We ran DFT-PBE on Al2NiMo [Fm-3m] and found that its average DOS within approximately ±0.2 eV of the Fermi level is 0.836 states/eV per atom, its ⟨v_F⟩ is 4.004 10⁵ m/s, its Drude ħω_p (rms average over x, y and z) is 5.535 eV and its direction-averaged ρλ is 7.084 10⁻¹⁶ Ω m².
We ran rSCAN on TaHf2ScO8 [I-4] and found that its calculated energy gap is 4.2 eV.
We ran DFT-PBE on InGa2AlO6 [Cm] (+0.8% biaxial strain in the (001) plane) and found that its effective mass of electrons is 0.26 mₑ.
When Sr2TiRuO6 [P4/mmm] (+0.75% biaxial strain in the (001) plane) is calculated with DFT-PBE, the strain component in the direction normal to (001) is -0.416 %.
When PtCu [C2/m] (C2/m order) is calculated with DFT-PBEsol, the formation energy is -0.1 eV/atom.
When Si2COS [Cc] (uniaxial strain ∥ [010]: -1.6%) is calculated with SevenNet-l3i5+D3(BJ) (machine-learned potential), the V/N is 15 Å^3/atom.
We ran DFT (r2SCAN) on TiZrSn2O6 [Amm2] and found that its a is 7.839 Å, its lattice parameter b is 5.816 Å, its lattice parameter c is 6.043 Å, its density is 5.697 g cm⁻³, its mean NN distance is 1.965 Å and its shortest Sn–neighbor distance in the first coordination shell is 2.161 Å.
When a two-dimensional structure of WSeTe is calculated with DFT (LDA), the calculated energy gap is 1.4 eV.
We ran DFT-PBEsol on MoTiSr2O6 [I4/m] and found that its average DOS within approximately ±0.2 eV of the Fermi level is 0.315 states/eV per atom and its highest spin magnetic moment among all atomic sites is 0.000 μ_B.
When unstrained Cr3B4 (Immm) is measured, the volume is 8.20 Å³/atom (diffraction). We ran PET-MAD-S 1.6 (machine-learned potential) on Cr3B4 [Immm] (ε_biax = +1% in the (001) plane) and found that its V/N is 8 Å^3/atom.
When GaLiSSe [P3m1] is calculated with PBE+D3(BJ), the V/N is 21 Å^3/atom.
We ran DFT-PBE on NiAlMo2 [Pmm2] (pressure: 8 GPa) and found that its V/N is 14 Å^3/atom.